Calculated properties

TaNbVN3 in P3m1, +2% uniaxial strain along [1-100] by PBEsol -> DOS near EF (about ±0.2 eV) 0.123 states/eV per atom
ordered Zr₀.₅Ti₀.₅O₂ in I-4m2, [110] axis strained uniaxially by -2.4% by PET-OMAD-S (machine-learned potential) -> total energy per atom referenced to zero strain 2.965 meV atom⁻¹, stress along the uniaxial loading direction (positive for tension) -3.073 GPa
CdZnSSe in P3m1 by r2SCAN -> arithmetic mean of the Voigt and Reuss shear moduli 22.06 GPa, E_VRH 59.25 GPa, elastic constant C11 92.88 GPa, elastic constant C12 49.37 GPa, elastic constant C13 41.95 GPa
HoY₂Mn₈Ge₆ in Fmmm by PBE -> volume per atom 16.6 Å^3/atom
vanadium(IV) sulfide, nanosheet, uniaxial strain εyy = +0.75%, y in-plane and ⊥ shortest lattice vector by LDA (remark: without LO-TO splitting) -> maximum zone-center phonon frequency (no LO-TO splitting) 458 cm-1
L12 MnPd3 in Pm-3m by WC -> DOS near EF (about ±0.2 eV) 0.980 states/eV per atom, Fermi velocity averaged over the Fermi surface 3.305 10⁵ m/s, spin polarization P close to the Fermi level -4.55 %, largest local spin magnetic moment μ_spin 3.732 μ_B; vs experiment: MnPd3 (I4/mmm): ordered moment 4 μB (powder, for Mn, neutron diffraction)
CaNbAsO₆ in P312 by SCAN -> E_form -2.45 eV per atom
B2 cobalt monoaluminide in Pm-3m, [111] axis strained uniaxially by +4.5% by PBEsol -> lowest Γ-point phonon frequency excluding acoustic modes (imaginary reported as negative) 278.8 cm-1
trigonal Te in P3221 by PET-OMat-S (machine-learned potential) -> volume per atom 35.2 Å^3/atom; vs experiment: volume 33.99 Å³/atom (diffraction)
InAl2P3 in P3m1, at 2 GPa by HSE06 -> calculated energy gap 1.94 eV
BiCl3, sheet, -0.8% uniaxial strain in its plane, at right angles to a shortest lattice vector by HSE06 -> calculated smallest direct gap 4.315 eV
monoclinic GaAlO₃, biaxially strained by +1.5% in the (001) plane by LAK -> calculated energy gap 4.22 eV; vs experiment: GaAlO3 (alloy, R-3c): band gap 6.45 eV (film, XPS energy-loss onset)
ordered In₀.₅Ga₀.₅AlO₃ in P-3m1 by PBE+D2 -> directionally averaged hole effective mass (harmonic mean) 1.488 m_e
Ta₃VSe₁₀ in Cm, biaxially strained by +2% in the (001) plane by PBEsol -> DOS near EF (about ±0.4 eV) 0.496 states/eV per atom, total energy per atom referenced to zero strain 4.444 meV atom⁻¹, average in-plane normal stress (+ tensile, − compressive) 1.336 GPa
ordered Al₀.₅In₀.₅GaO₃ in P-3m1 by LAK (remark: doubtful: it includes the strain energy of another functional's geometry) -> E_form -2.31 eV per atom
Ga₂InN₃ in P-3m1 by PBEsol -> calculated smallest direct gap 1.257 eV